When FrK2F3 in P-3m1 is calculated with HSE06, the calculated widest gap near the Fermi level is 7.076 eV and the calculated gap between filled and empty levels is 7.076 eV.
When a (100)-oriented TiNb₂Mo₃ surface in Cmm2 (9.5 Å slab) is calculated with r2SCAN, the surface energy is 2.88 J/m2.
When a (010)-oriented distrontium silicate surface in Fddd (5.1 Å slab) is calculated with vdW-DF-cx (remark: doubtful: it includes the strain energy of another functional's geometry), the surface energy is 0.91 J/m2.
When Ta-site Hf (Hf_Ta) (site 2 of 2) in Ta₅Nb₃C₈ in P4/mmm (site fraction 1/10) is calculated with HSE06, the density of states within about 0.4 eV of the Fermi level is 0.269 states/eV per atom.
When BiSb₃Te₆ in P2₁/m is calculated with HISS, the calculated smallest direct gap is 0.878 eV. As measured, BiSb3Te6 (alloy, R-3m) has a band gap of 0.17 eV (FTIR absorption edge).
We ran HSE12 on GeSi₃ in Pmmn and found that its calculated smallest direct gap is 1.493 eV.
We ran HSE06 on CaGa4O7 in C2/c and found that its energy of formation is -2.19 eV/atom.
When Ba-site K (K_Ba) in BaSb₂P in C2/m (site fraction 1/8) is calculated with WC (remark: doubtful: it includes the strain energy of another functional's geometry), the substitution energy is 1.73 eV.
We ran BEEF-vdW on Hf2TiVTa4Ge4 in Amm2 and found that its energy of formation is -0.37 eV/atom.
We ran PBEsol on a neutral vacancy on the Pt sublattice (V_Pt) in PtPdCu₆ in P4/mmm (vs. pure elements, 32 atoms/cell) and found that its defect formation energy is 1.99 eV.
We ran HSE06 on a (110)-oriented ZrNb₄Mn₅ surface in P4/mmm (6.5 Å slab) and found that its calculated band gap is 0.00 eV.
When NiCu2Sn4 in C2/m is calculated with SOGGA11, the density of states within about 0.4 eV of the Fermi level is 0.392 states/eV per atom.
When a (112̄0)-oriented LaYCu₂O₄ surface in P3̄m1 (3.7 Å slab) is calculated with HSE06, the calculated band gap is 3.74 eV.
We ran LDA on In3Ga3STe5 in Cm and found that its calculated smallest direct gap is 0.553 eV.
When a (100)-oriented FeCoZn surface in I4mm (11.4 Å slab) is calculated with HISS, the density of states within about 0.2 eV of the Fermi level is 0.160 states/eV per atom and the spin polarisation near the Fermi level is 32.13 %.
When the (11-20) surface of MnIr3 in P-6m2 (5.4 Å film) is calculated with PBEsol (remark: doubtful), the net moment is 0.12 μB/atom.
We ran HSEsol on Au₅Cu in P6̄2m and found that its density of states within about 0.2 eV of the Fermi level is 0.253 states/eV per atom.
When B-site Hg (Hg_B) in chalcopyrite CuBS₂ (site fraction 1/10) is calculated with TM (remark: doubtful: it includes the strain energy of another functional's geometry), the substitution energy is 2.16 eV.
When a (101̄0)-oriented Sc₂Rh₃Ga surface in P3̄m1 (3.8 Å slab) is calculated with r2SCAN+SOC (remark: doubtful: it includes the strain energy of another functional's geometry), the surface energy is 1.97 J/m2.
When a (100)-oriented ZrTiAs surface in I4/mmm (3.7 Å slab) is calculated with HISS, the calculated band gap is 0.00 eV.
We ran BEEF-vdW on Ge₄SeTe₃ in P2/c (remark: doubtful: it includes the strain energy of another functional's geometry) and found that its energy of formation is -0.09 eV/atom.
We ran r2SCAN+rVV10 on Ta₂Ru₃Co₃ in P4mm and found that its density of states within about 0.4 eV of the Fermi level is 1.014 states/eV per atom.
When Cs₂CaSe₂ in C2/c is calculated with HSE06, the calculated widest gap near the Fermi level is 3.217 eV and the calculated gap between filled and empty levels is 3.217 eV.
When Zn-site Rh (Rh_Zn) in sphalerite (zinc monosulfide) (6.25% Rh doping) is calculated with PBEsol, the net spin moment of the cell is 3 μB and the largest spin moment on one atom is 1.474 μB.
When a (101̄0)-oriented HfMoSi surface in P6̄2m (18.2 Å slab) is calculated with PBEsol, the work function is 4.13 eV.
When the (101) surface of Ru4PdSi5 in P4/mmm (11.4 Å film) is calculated with HSE06 (remark: doubtful: it includes the strain energy of another functional's geometry), the surface energy is 2.29 J/m2.
When a neutral vacancy on the Mg sublattice (V_Mg) (next to 8 Au and 6 Mg) in Mg₅Au₆Ga in C2/m (vs. pure elements, 24 atoms/cell) is calculated with revTPSS (remark: doubtful: it includes the strain energy of another functional's geometry), the defect formation energy is 1.82 eV.
We ran HISS on a (100)-oriented K₂CdGeSe₄ surface in I4̄ (7.5 Å slab) and found that its ionization energy is 6.22 eV.
We ran HISS on Ni substituting for Au in BaAuCu in P-6m2 (1 in 8) (remark: doubtful) and found that its density of states within about 0.4 eV of the Fermi level is 0.308 states/eV per atom.
When a (101̄0)-oriented Ti₆GeSi₂ surface in P6̄2m (17.8 Å slab) is calculated with r2SCAN, the mean distance to the nearest neighbour is 2.584 Å, the distance between the film's outermost nuclei is 16.32 Å and the shortest distance between two atoms is 2.512 Å.
We ran r2SCAN+D3(BJ) on Se-site As (As_Se) in TaW₃S₆Se₂ in Pmm2 (site fraction 1/4) and found that its lattice constant a is 3.237 Å, its lattice constant b is 12.52 Å, its lattice constant c is 5.607 Å, its mean distance from the doped site to its 3 nearest neighbours is 2.543 Å and its change in volume per atom is -0.104 %.
We ran r2SCAN+rVV10 on a (010)-oriented Fe₄Co surface in Fmmm (7.9 Å slab) and found that its surface energy is 2.89 J/m2.